{"compound": "CaPdIn", "space_group": "Pnma", "method": "DFT (r2SCAN)", "V/N [Å³ per atom]": 22.6}
{"compound": "LiSr₂Zn", "space_group": "Amm2", "system": "pH: 7", "method": "a Pourbaix diagram (r2SCAN, with tabulated energies of ions and oxides)", "Gibbs free energy relative to the stable Pourbaix phases at 0 V and pH 7 [eV per atom]": 3.61, "fraction of non-O, non-H atoms dissolved or released as gas at pH 7 and 0 V [%]": 100, "volume of oxygen-bearing solid decomposition products relative to the original volume at 0 V and pH 7": 0.0}